crystal	symmetry	system	theory	remark	net moment [μB per atom]	lab value
Ge₂VSbTe₅	P3m1	+1% uniaxial deformation along [112̄0], cell otherwise fixed	rev-vdW-DF2	-	0.2	-
CaMn₂As₂	P3̄m1	-	GGA-PBEsol	-	0.0	-
Nd₃Tl	Pm3̄m	-	GGA-PBE	-	2.9	-
B2 CoFe	Pm3̄m	-	GGA-PBE	-	2.3	saturation moment per atom 2.5 μB (0 K)
NiPt	R3̄m	-	r²SCAN	-	0.5	NiPt (disordered, Fm-3m): saturation moment per atom 0.25 μB (disordered, vibrating sample magnetometer)
FeNi3B2	Fmm2	+2% uniaxial strain along [010]	DFT-LDA	not the ground state	0.3	-
alpha-NaVO₂	-	-	PBE+U	not the ground state	0.5	-
CaIrO₃	Cmcm	(001) biaxial strain, ε = -0.5%	RPBE	-	0.1	unstrained CaIrO3 (Cmcm): saturation moment per atom 0.008 μB (polycrystal, 5 K, SQUID magnetometry)
KLiMoCl6	F-43m	-	GGA-PBE	-	0.2	-
LiFeO₂	R3m	-	GGA-PBEsol	not the ground state	1.2	-
rutile CrO₂	P4₂/mnm	-	GGA-PBEsol	not the ground state	0.0	saturation moment per atom 0.69 μB (low-temperature saturation value)
Pr3CdC	Pm-3m	on the lattice of Pr3AlC	GGA-PBE	-	1.4	-
Cd3MnSe4	Pmm2	-	HSE	-	0.0	-
KAuFeF5	Imma	-	PBE+U	-	0.0	-
Ni₉GaAl₂	P4/mmm	+3% uniaxial deformation along [100], cell otherwise fixed	DFT-LDA	-	0.1	-
Ge₂VBiS₅	P3m1	-	DFT-LDA	-	0.2	-